Calculations on cubic BaF₂ (ε_[111] = +0.8%, uniaxial) with PBE (remark: without LO-TO splitting) yield a highest Γ-point phonon frequency of 230 1/cm. When unstrained BaF2 (fluorite, Fm-3m) is measured, the highest zone-centre phonon is 240.9 cm⁻¹ (single crystal, 300 K, Raman spectroscopy).
With LDA, we obtain for As2 Ga3 P1 [No. 119] a CBM effective mass of 0.05 m₀.
Calculations on WMo3Se8 [Pm] with PBE+D3(BJ) yield a ΔH_f of -0.5 eV per atom.
Calculations on As1 B2 In2 P3 [No. 25] (biaxially strained by -1.5% in the (100) plane) with PBEsol yield a volume of 18 Å^3/atom.
With SevenNet-l3i5 (machine-learned potential), we obtain for Ba1 Hf1 O6 Sr1 Zr1 [No. 129] a volume of 15 Å^3/atom.
With PBEsol+D3, we obtain for a two-dimensional (2D) nanosheet of Ga1 In1 Se2 an average in-plane Young's modulus of the sheet of 58.72 N/m.
With PBE, we obtain for As2 B1 Sc1 [No. 38] a density of electronic states g(E) within roughly 0.4 eV on either side of the Fermi level of 0.251 states/eV per atom.
Calculations on Hg1 Mn3 Te4 [No. 164] (FM ordering) with rSCAN yield a density of electronic states g(E) within roughly 0.4 eV on either side of the Fermi level of 0.473 states/eV per atom, a spin polarization near E_F of 33.15 % and a maximum site-projected spin moment of 4.017 Bohr magnetons.